B19 MoRh, +1.2% uniaxial strain along [010] by DFT-r2SCAN (remark: without LO-TO splitting) -> highest zone-center phonon 217 cm⁻¹
TiZrCu2 (space group P4mm) by DFT-HSE06 (remark: without LO-TO splitting) -> highest zone-center phonon 276 cm⁻¹
CdHg2ZnTe4 (space group P-4m2), +2% biaxial strain in the (110) plane, other dimensions held by Stillinger-Weber (force field) (remark: without LO-TO splitting) -> highest zone-center phonon 247 cm⁻¹
Ba<sub>2</sub>AlNbO<sub>6</sub> (space group No. 225), on the lattice of Ba2AlBiO6 by DFT-HSE06 (remark: without LO-TO splitting) -> highest zone-center phonon 726 cm⁻¹
NiGaP (space group F-43m), on the lattice of NiAlP by DFT-r2SCAN (remark: without LO-TO splitting) -> highest zone-center phonon 253 cm⁻¹
TaNb<sub>5</sub>S<sub>6</sub> (space group No. 162), +3% biaxial strain in the (0001) plane, other dimensions held by DFT-PBEsol (remark: without LO-TO splitting) -> highest zone-center phonon 359 cm⁻¹
zircon-type BiVO<sub>4</sub>, +0.75% biaxial strain in the (001) plane by HISS (remark: without LO-TO splitting) -> highest zone-center phonon 931 cm⁻¹; vs experimental value: unstrained BiVO4 (I41/amd): highest zone-centre phonon = 858 cm⁻¹ (Raman)
ordered ZrS<sub>0.5</sub>Se<sub>0.5</sub>Te (space group No. 156), +1.6% uniaxial strain along [11-20] by r2SCAN+D3(BJ) (remark: without LO-TO splitting) -> highest zone-center phonon 309 cm⁻¹
TiGe<sub>2</sub> (space group No. 139) by HSEsol (remark: without LO-TO splitting) -> highest zone-center phonon 213 cm⁻¹
GeH<sub>3</sub>Cl (space group No. 36) by DFT (LDA) (remark: without LO-TO splitting) -> highest zone-center phonon 2132 cm⁻¹
AuIn5 (space group P4/mmm) by DFT-PBEsol (remark: without LO-TO splitting) -> highest zone-center phonon 110 cm⁻¹
LiAu2SbS4 (space group I-4), on the lattice of LiAg2SbS4 by DFT-PBEsol (remark: without LO-TO splitting) -> highest zone-center phonon 348 cm⁻¹
NbTiSi (space group No. 139), on the lattice of ZrTiSi by DFT-HSE06 (remark: without LO-TO splitting) -> highest zone-center phonon 355 cm⁻¹
L21 TaNi<sub>2</sub>Al by WC (remark: without LO-TO splitting) -> highest zone-center phonon 311 cm⁻¹
Ni2PtPd (space group P4/mmm) by DFT-PBEsol (remark: without LO-TO splitting) -> highest zone-center phonon 254 cm⁻¹
NaHgBiBr<sub>3</sub>Cl<sub>3</sub> (space group No. 1) by DFT-PBEsol (remark: without LO-TO splitting) -> highest zone-center phonon 241 cm⁻¹
Ba6S5Te (space group C2/m) by DFT-PBEsol (remark: without LO-TO splitting) -> highest zone-center phonon 216 cm⁻¹
ScCu<sub>5</sub> (space group No. 216) by PET-OMat-S (machine-learned potential) (remark: without LO-TO splitting) -> highest zone-center phonon 342 cm⁻¹
BiRhCl6 (space group C2), on the lattice of BiRhBr6 by r2SCAN+D3(BJ) (remark: without LO-TO splitting) -> highest zone-center phonon 299 cm⁻¹
NaCa2SbO (space group P4/mmm) by PET-OMAD-S+D3(BJ) (machine-learned potential) (remark: without LO-TO splitting) -> highest zone-center phonon 400 cm⁻¹
Ta<sub>2</sub>Pb (space group No. 139), -2.4% biaxial strain in the (110) plane by MACE-MPA-0 (machine-learned potential) (remark: without LO-TO splitting) -> highest zone-center phonon 163 cm⁻¹
Ti<sub>4</sub>PtLi (space group No. 123), -2.4% biaxial strain in the (110) plane by DFT-r2SCAN (remark: without LO-TO splitting) -> highest zone-center phonon 416 cm⁻¹
Sc<sub>3</sub>NiGa<sub>3</sub>Ge<sub>2</sub> (space group No. 189) by DFT-PBEsol (remark: without LO-TO splitting) -> highest zone-center phonon 270 cm⁻¹
ordered Mg<sub>0.6</sub>Zn<sub>0.4</sub>Se<sub>0.4</sub>Te<sub>0.6</sub> (space group No. 160), +3% biaxial strain in the (10-10) plane by DFT-PBEsol (remark: without LO-TO splitting) -> highest zone-center phonon 301 cm⁻¹